Si by PBE0 → computed E<sub>g</sub> 1.96 eV; vs measured: band gap = 1.14 eV (diamond)
tetragonal ordered GaP<sub>0.6</sub>As<sub>0.4</sub> (I-4m2, no. 119), (1 0 0) slab, 4.0-Å-thick slab by DFT (r2SCAN) → computed E<sub>g</sub> 2.04 eV; vs measured: bulk GaP0.6As0.4 (alloy, F-43m): band gap = 2.1 eV (300 K)